DFT results

## YLaO$_{3}$ in P3m1
HSE06@PBE results
calculated electronic band gap: 5.84 eV

## VTi$_{2}$CN$_{2}$ in C2/m, ordered C2/m structure
DFT (PBE) results
DOS within ~0.4 eV of E$_{F}$: 0.441 states/eV per atom
relative energy E$_{rel}$ (reference: Immm ordering): -3.656 meV atom⁻¹

## AuIn$_{2}$Cl$_{3}$ in P$\bar{3}$m1
DFT (PBE) results
E$_{form}$: -0.49 eV/atom

## ScSb$_{2}$S$_{4}$I in P4/mmm
r²SCAN+rVV10 results
remark: doubtful: it includes the strain energy of another functional's geometry
E$_{form}$: -0.73 eV/atom

## BaAlSi in P-6m2, -0.5% biaxial strain in the (0001) plane
DFT (r2SCAN) results
atomic volume: 27.6 Å³ per atom

## RuAl in P-6m2, on the lattice of CoAl
DFT (PBE) results
remark: without LO-TO splitting
highest phonon wavenumber at q = 0 (without LO–TO splitting): 479 cm^-1

## Ga$_{3}$PAsSb in Imm2
revPBE+D3(BJ) results
softest optical mode frequency at q = 0 (negative if unstable): 56.69 cm^-1

## PbSiCSn in P3m1
DFT (PBE) results
DOS within ~0.2 eV of E$_{F}$: 0.315 states/eV per atom
mean Fermi speed: 7.661 10⁵ m/s

## ScBiO$_{3}$ in R3c, keeping the BiFeO$_{3}$ lattice
hybrid DFT (HSE06) results
calculated electronic band gap: 4.10 eV

## ordered NiGe$_{0.25}$Si$_{0.75}$ in Pm, +2% axial strain along [010] at fixed cross-section
PW91 results
DOS within ~0.2 eV of E$_{F}$: 0.307 states/eV per atom

## TiZrBa$_{2}$O$_{6}$ in P4mm, keeping the Pb$_{2}$ZrTiO$_{6}$ lattice
DFT-LDA results
mean distance to the closest neighbouring atom: 2.122 angstrom
average distance from the Ba site to its 4 nearest neighbors: 2.767 angstrom

## CoZnRb$_{2}$Cl$_{6}$ in P$\bar{3}$m1
SevenNet-l3i5 (machine-learned potential) results
elastic stiffness coefficient c$_{11}$: 25.41 GPa
elastic stiffness coefficient c$_{12}$: 10.81 GPa
elastic stiffness coefficient c$_{13}$: 5.58 GPa
elastic stiffness coefficient c$_{33}$: 43.92 GPa
elastic stiffness coefficient c$_{44}$: 0.18 GPa

## Bi$_{2}$Mg$_{2}$Ca in P$\bar{3}$m1, +3% axial strain along [0001] at fixed cross-section
r²SCAN+D3(BJ) results
direction-averaged hole mass m$_{h}$ (harmonic mean): 0.156 mₑ
strain energy per atom: 5.381 meV atom⁻¹
axial stress under uniaxial loading (tensile positive): 1.953 GPa
lab value: unstrained Bi2Mg2Ca (P-3m1): hole mass 0.46 m_e (single crystal, density-of-states mass from room-temperature Seebeck and Hall data)

## ordered Ge$_{0.1}$Si$_{0.9}$ in Cm, under 1.5 GPa pressure
DFT-LDA results
calculated lowest direct band-gap energy E$_{dir}$: 0.805 eV

## Li$_{6}$GeWS$_{8}$ in P$\bar{4}$2m
DFT (PBE) results
elastic stiffness coefficient c$_{44}$: 1.63 GPa

## Fe2NCl in P3m1, on the lattice of Co2NCl
RPBE results
DOS within ~0.2 eV of E$_{F}$: 0.461 states/eV per atom
mean Fermi speed: 2.648 10⁵ m/s
spin polarisation near the Fermi level: 10.43 %
max. atomic spin moment m$_{s}$: 2.901 Bohr magnetons